compound & symmetry & case & functional & remark & result & expt. \\
\hline
TaNbTi intermetallic & Imma, orthorhombic & - & DFT-HSE06 & - & bulk modulus B0 167 GPa & - \\
aluminium orthophosphate & P21, monoclinic & -1.2% biaxial strain in the (001) plane & DFT-PBEsol & - & V/N 15.5 Å^3/atom & unstrained AlPO4 (P3221): volume = 12.88 Å³/atom (298 K, diffraction) \\
CdSc2InN (cadmium scandium indium nitride) & P4/mmm, tetragonal & - & DFT-r2SCAN & - & electrical resistivity at 300 K 31.9 μΩ cm & - \\
delta-AuSn & - & - & HSE12s & - & lowest q = 0 optical phonon frequency ν_opt (minus sign if imaginary) 49.92 cm^-1 & - \\
LaPtSi2 (lanthanum platinum silicide) & R-3m, rhombohedral & - & AM05 & - & ΔEf -0.98 eV/atom & - \\
ordered Ga0.5Al1.5NBi & Cmm2, orthorhombic & - & DFT-HSE06 & without LO-TO splitting & highest optical phonon frequency at Γ 755 cm^-1 & - \\
ZrV3 & Fm-3m & - & PET-MAD-S 1.6 (machine-learned potential) & without LO-TO splitting & highest optical phonon frequency at Γ 217 cm^-1 & - \\
TaIr2B4 (tantalum iridium boride) & Immm, orthorhombic & - & DFT-HSE06 & - & DOS within ~0.2 eV of EF 0.145 states/eV per atom & - \\
hcp iridium & - & +2.4% biaxial strain in the (11-20) plane & MEAM (force field) & - & E_strain 36.95 meV atom⁻¹; mean in-plane normal stress in the tension-positive convention 16.76 GPa & - \\
TiHfCu2Ge4 & P4mm & - & r2SCAN-L & - & DOS within ~0.2 eV of EF 0.452 states/eV per atom & - \\
CuSn intermetallic & P6/mmm, hexagonal & - & DFT-PBEsol & without LO-TO splitting & highest optical phonon frequency at Γ 200 cm^-1 & - \\
Al3AsP2 & Imm2, orthorhombic & - & DFT-PBEsol & - & vL (polycrystal) 7.026 km/s; S-wave velocity of the polycrystalline material 3.916 km/s; Debye temperature derived from elastic moduli 468.3 K & - \\
CrAu5 intermetallic & P4/mmm, tetragonal & - & DFT-PBEsol & not the ground state & V/N 16.6 Å^3/atom & - \\
ScMnRhPt intermetallic & F-43m, cubic & - & MACE-MPA-0 (machine-learned potential) & - & V/N 15.9 Å^3/atom & - \\
ordered WS1.2Se0.8 & Cm, monoclinic & - & DSH & - & computed band gap 1.56 eV & - \\
ordered In0.25Ga0.5Al0.25Sb & Amm2, orthorhombic & - & DFT-r2SCAN & - & harmonic average of the effective mass of holes over crystal directions 0.079 m_e; ω_max(Γ) of the simulation cell 313.0 cm^-1; ΔE_mix vs. Amm2 In3AlSb4 and Amm2 Ga3AlSb4 13.09 meV atom⁻¹ & - \\